Simulation summary

| Formula | Space group | Case | Method | Remark | Result | experimental value |
|---|---|---|---|---|---|---|
| MoSe<sub>4</sub>Te<sub>2</sub>W<sub>2</sub> | P3m1 | +1.5% (0001) biaxial strain | r2SCAN+D3(BJ) | - | computed min. direct gap 0.749 eV | - |
| Ca<sub>3</sub>Ga<sub>3</sub>O<sub>14</sub>SbSi<sub>2</sub> | P321 | +1.5% (0001) biaxial strain | DD-RSH-CAM | - | computed min. direct gap 7.446 eV | - |
| As<sub>2</sub>O<sub>2</sub>S | C2 | +1.5% (001) biaxial strain | HSE06+D3 | - | computed min. direct gap 4.024 eV; hole effective mass (harmonic mean over directions) 1.087 m₀; total energy per atom referenced to zero strain 1.966 meV/atom; average of the two in-plane principal stresses (tension taken as positive) 1.015 GPa | - |
| S<sub>3</sub>Zr | Cmcm | +1.5% strain applied along the [001] axis | HSE06+D3 | - | computed min. direct gap 1.970 eV; hole effective mass (harmonic mean over directions) 1.035 m₀; total energy per atom referenced to zero strain 2.027 meV/atom; σ<sub>uniaxial</sub> (tensile > 0) 2.068 GPa | unstrained S3Zr (P21/m): hole mass = 0.49 m_e (along a, nano-ARPES); unstrained S3Zr (ZrSe3 type, P21/m): smallest direct gap = 2.57 eV (single crystal, E perpendicular to b, optical absorption) |
| Sb2OS2 | C2/m | - | HSE06+D3 | - | computed min. direct gap 1.925 eV; hole effective mass (harmonic mean over directions) 1.284 m₀ | - |
| CoCuS<sub>2</sub> | P6<sub>3</sub>/mmc | - | B3PW91 | - | computed min. direct gap 2.438 eV | - |
| N<sub>3</sub>WY | C2/c | 7.5 GPa | hybrid DFT (HSE06) | - | computed min. direct gap 3.550 eV | - |
| C<sub>6</sub>FeP<sub>6</sub>Pb<sub>2</sub> | P-3 | - | hybrid DFT (HSE06) | - | computed min. direct gap 1.871 eV | - |
| PbS<sub>3</sub>Zn<sub>2</sub> | P3m1 | - | DD-PBE0 | - | computed min. direct gap 2.157 eV | - |
| tetragonal InTe | I4/mcm | - | HISS | - | computed min. direct gap 0.476 eV; median energy of optical transitions 3.494 eV | band gap = 0.4 eV (tetragonal TlSe-type, 77 K, scanning tunnelling spectroscopy) |
| Ge<sub>4</sub>SSeSn<sub>4</sub>Te<sub>6</sub> | P-1 | - | MS1 | doubtful: the gap is so narrow that the bands may be crossed or inverted | computed min. direct gap 0.125 eV | - |
| CaCdO<sub>4</sub>Zn<sub>2</sub> | P3m1 | - | PBEsol+D3(BJ) | - | computed min. direct gap 0.798 eV | - |
| fcc Ar | Fm-3m | 1.5 GPa | SCAN | - | computed min. direct gap 9.691 eV | Ar (Fm-3m) at ambient pressure: band gap = 14.2 eV (exciton series limit in absorption and reflection) |
| alpha-Bi<sub>2</sub>O<sub>3</sub> | P2<sub>1</sub>/c | (001) in-plane biaxial strain of +4.5%, no out-of-plane cell relaxation | hybrid DFT (HSE06) | - | computed min. direct gap 3.678 eV | unstrained Bi2O3 (β, tetragonal, P-421c): band gap = 2.58 eV |
| IrBiSe | P213 | -0.8% uniaxial strain along [111] | DFT (r2SCAN) | - | computed min. direct gap 1.228 eV | - |
| GeHfO<sub>3</sub> | Pm-3m | 12 GPa | BLYP | - | computed min. direct gap 1.963 eV | - |
| C<sub>6</sub>H<sub>8</sub>N<sub>2</sub> | P2<sub>1</sub>/c | 3 GPa | HSE06+D3(BJ) | - | computed min. direct gap 3.981 eV | - |
| F<sub>4</sub>Tl<sub>2</sub>Zn | I4/mmm | - | TASK | - | computed min. direct gap 5.465 eV | - |
| AsRbS₃ | Immm, no. 71 | at the lattice parameters of CsAsS₃ | PBEsol+D3(BJ) | - | computed min. direct gap 1.548 eV | - |
| C4H4Cl2HgN2O | P21/c | at 6 GPa | DSH+SOC | - | computed min. direct gap 5.338 eV | - |
| CdHgMgTe<sub>3</sub> | P3m1 | - | DFT (r2SCAN) | - | computed min. direct gap 0.677 eV | - |
| AsCdGe<sub>2</sub>P<sub>3</sub>Zn | P1 | - | DFT (r2SCAN) | - | computed min. direct gap 1.138 eV | - |
| C4H4TlI3N2 | P-1 | at 2 GPa | HSEsol | - | computed min. direct gap 2.483 eV | - |
| CF<sub>2</sub>Sc<sub>2</sub> | R-3m | +1.5% shear deformation between [11-20] and [0001] | HSE06+D3(BJ) | - | computed min. direct gap 2.350 eV | - |
| HfLaNO<sub>2</sub> | Pmma | - | HSE06@PBE | - | computed min. direct gap 2.500 eV | HfLaNO2 (Pnma): band gap = 3.35 eV |
| Sb3GaN4 | P3m1 | - | hybrid DFT (HSE06) | - | computed min. direct gap 1.319 eV | - |
| 9R-SZn | R3m | - | MS2 | - | computed min. direct gap 2.587 eV | SZn (sphalerite, F-43m): band gap = 3.54 eV (298 K) |
| Hf<sub>4</sub>S<sub>4</sub>Se<sub>6</sub>Sn | P3m1 | +2% strain applied along the [1-100] axis | SCAN+rVV10 | - | computed min. direct gap 1.210 eV | - |
| CdCu<sub>4</sub>S<sub>8</sub>Sn<sub>2</sub>Zn | C2 | +1% (001) biaxial strain | HSEsol | - | computed min. direct gap 1.243 eV | - |
| CdCu<sub>2</sub>Ga<sub>2</sub>S<sub>6</sub>Zn | P1 | -2.4% (001) biaxial strain | GW (G0W0@PBE) | - | computed min. direct gap 1.107 eV | - |
| KHBr2 | I4/mcm | +3% shear strain between [001] and [100] | evGW0@r2SCAN | - | computed min. direct gap 7.289 eV | - |
| AgAuCs<sub>2</sub>P<sub>2</sub>Rb<sub>2</sub> | C2 | +1.2% shear deformation between [010] and [100] | hybrid DFT (HSE06) | - | computed min. direct gap 1.626 eV; hole effective mass (harmonic mean over directions) 1.603 m₀; total energy per atom referenced to zero strain 0.046 meV/atom; shear stress 0.036 GPa | - |